Computed values

compound	space group	case	functional	remark	result	expt.
PdCoIr₂Si₂	P3m1	-	DFT (r2SCAN)	-	cell parameter a 4.038 Å; unit cell dimension c 11.18 Å; theoretical density 12.74 g cm⁻³; mean NN distance 2.439 Å; shortest Co–neighbor distance in the first coordination shell 2.342 Å; d_max from Co to its first coordination shell 2.883 Å	-
alpha-hexalithium uranate	-	-	DFT (PBEsol)	-	V/N 11 Å³/atom	Li6UO6 (R-3m): volume = 11.35 Å³/atom (diffraction)
Sc2FeC2	C2/m	-	DFT (PBEsol)	-	V/N 13 Å³/atom	-
Ga₆Ba	Cmcm	-	DFT-LDA	-	density of states within about 0.4 eV of the Fermi energy 0.332 states/eV per atom	-
zinc fluorozirconate (ZnZrF₆)	R3̄m	on the lattice of CdZrF6	DFT (PBEsol)	-	K0 38 GPa	-
Br	I4/mmm	-	r2SCAN+D3(BJ)	-	V/N 28 Å³/atom	Br (Cmce): volume = 31.89 Å³/atom (5 K, diffraction)
ZnCd₂PbSe₄	Cm	-	PET-OMat-S (machine-learned potential)	-	heat of formation -0.6 eV atom⁻¹	-
Ta2OsIr2NiZn2	C222	P-4m2 order	SevenNet-l3i5 (machine-learned potential)	doubtful: it relaxed to a cell whose proportions differ from the given one's by over 8%	V/N 15 Å³/atom	-
BaAl2TiO6	R-3	-	DFT (r2SCAN)	doubtful	electron effective mass 2.62 m₀	-
Hg₂Cd₅Te₇	R3m	-	Stillinger-Weber (force field)	-	lowest optical phonon frequency at Γ (imaginary shown as negative) 19.57 cm-1	-
NbTiSc₂Ge₂	P4̄m2	-	PET-OMAD-S (machine-learned potential)	-	K0 97 GPa	-
GaPt₂	P6₃/mmc	-	hybrid DFT (HSE06)	-	theoretical energy gap 0.0 eV	-